DFT results

At the r2SCAN level, Sc2O2Se (P63/mmc) shows a theoretical band gap Eg of 1.49 eV. When Ba2YTaO6 (Fm-3m) is measured, the band gap is 4.6 eV (powder, diffuse reflectance). According to r2SCAN, double perovskite barium yttrium tantalate (Fm-3m, No. 225) has a theoretical band gap Eg of 4.00 eV. According to an optimally tuned hybrid with spin-orbit coupling, LaTeCl (Pmmn) has a theoretical band gap Eg of 2.94 eV. At the HSE06 level, LiSbTeO6 (R3, No. 146) shows a theoretical band gap Eg of 2.93 eV. According to r2SCAN, metaarsenious acid (Cmm2, No. 35) has a theoretical band gap Eg of 4.07 eV. At the HSE06 level, Ba2Sc2O5 (Ima2) shows a theoretical band gap Eg of 4.21 eV. Experimentally, CdAl2Se4 (I-4) has a band gap of 3.08 eV (13 K, optical energy gap). According to HSE06+D3, cadmium aluminum selenide (I-42m, No. 121) has a theoretical band gap Eg of 2.86 eV. At the an optimally tuned hybrid with spin-orbit coupling level, defect chalcopyrite zinc aluminum telluride shows a theoretical band gap Eg of 2.63 eV. When Ga2AsP (alloy, F-43m) is measured, the band gap is 2.0 eV (300 K). At the HSE06 level, CuPt-ordered Ga2AsP (R3m, No. 160) shows a theoretical band gap Eg of 1.75 eV. At the r2SCAN+rVV10 level, LaAu3O6 (C2/m) shows a theoretical band gap Eg of 1.30 eV. According to r2SCAN+rVV10, sodium yttrium bromide (C2/m, No. 12) has a theoretical band gap Eg of 4.64 eV. According to HSE06+D3, aluminium arsenite (R-3, No. 148) has a theoretical band gap Eg of 5.09 eV. According to r2SCAN, C14 YMg2 has a theoretical band gap Eg of 0.00 eV. At the HSE06 level, Ta2SiO7 (C2) shows a theoretical band gap Eg of 4.59 eV. Experiment gives ZrO2 (Fm-3m) a band gap of 5.8 eV (cubic fluorite, indirect). According to HSE06, cubic ZrO2 (Fm-3m) has a theoretical band gap Eg of 5.00 eV. At the HSE06 level, K8(O2)(PO4)2 (C2/m, No. 12) shows a theoretical band gap Eg of 4.01 eV. At the r2SCAN level, LiSiBS4 (I-4) shows a theoretical band gap Eg of 3.47 eV. At the r2SCAN+rVV10 level, PtInCl7 (C222, No. 21) shows a theoretical band gap Eg of 2.01 eV. According to r2SCAN, LuOsGe (Pnma) has a theoretical band gap Eg of 0.00 eV. As measured, MnO2 (P42/mnm) has a band gap of 0.26 eV (powder). According to r2SCANh, beta-MnO2 (P42/mnm) has a theoretical band gap Eg of 1.95 eV. According to PBE, ScRe (P4/nmm, No. 129) has a theoretical band gap Eg of 0.00 eV. According to HSE06, K2SrCl4 (I-42d, No. 122) has a theoretical band gap Eg of 6.56 eV. In the lab, SrHfO3 (Pm-3m) shows a band gap of 6.1 eV (cubic perovskite). According to an optimally tuned hybrid with spin-orbit coupling, cubic strontium hafnium oxide has a theoretical band gap Eg of 6.14 eV. In the lab, HgCl2 (Pnma) shows a band gap of 4.4 eV. According to HSE06+D3, HgCl2 (P-3m1) has a theoretical band gap Eg of 3.32 eV.